Calculated properties

Formula	Symmetry	Case	Theory	Remark	Result	experimental value
IrTe2	C2/m	-	PET-MAD-S 1.6 (machine-learned potential)	-	heat of formation -0.34 eV/atom	-
YSc4N5	I4/m	-	PET-MAD-S 1.6 (machine-learned potential)	-	volume per atom 12.0 Å^3/atom	-
orthorhombic MoO3	-	2D sheet, 1-layer	HSE06@PBE	-	CBM depth below vacuum 6.33 eV	MoO3 (Pnma): electron affinity = 6.4 eV
NiGa2S4	P-3m1	2D sheet, thickness of 2 layers	r²SCAN+D3(BJ)	not the ground state	maximum local spin moment 1.385 μ_B	-
hcp Ag (10-10) surface	-	t_film = 9.9 Å	PBEsol	-	vacuum work function 4.53 eV	Ag (Fm-3m): work function = 4.26 eV (pure bulk)
CuAl4	I4/m	-	MACE-MPA-0 (machine-learned potential)	-	heat of formation -0.01 eV/atom	-
Si4GeC3	P-43m	neutral Ge interstitial (Ge_i), 32 atoms/cell	PBEsol	-	largest host-atom relaxation distance 1.746 angstrom	-
tungstenite (WS2)	P6_3/mmc	2D sheet, thickness of 2 layers	HSE06@PBE	-	CBM depth below vacuum 3.59 eV	WS2 (R3m): electron affinity = 3.62 eV (film, 1 layer, inverse photoemission with UPS)
calcite-type gallium borate	-	zinc atom occupying a boron lattice site, substitution level 1/8	PBEsol	-	substitutional energy 6.20 eV	-
CdTeMoO6	P-421m	-	PBE+D3(BJ)	-	volume per atom 14.2 Å^3/atom	volume = 14.07 Å³/atom (293 K, diffraction)
Hg2STe	Pmn2_1	-	PBEsol	-	ρ 7.824 g/cc; mean distance to the closest neighbouring atom 2.605 angstrom; length of lattice vector a 4.378 angstrom; b-axis length 7.586 angstrom; c-axis lattice parameter 7.168 angstrom; mean nearest-neighbour (NN) distance of tellurium for a coordination number of 4 2.799 angstrom	-
ZrTiN2	R-3m	neutral N vacancy (V_N), 28 atoms/cell	PBE	-	average nearest-neighbor outward relaxation at the defect site 0.087 angstrom; largest host-atom relaxation distance 0.124 angstrom	-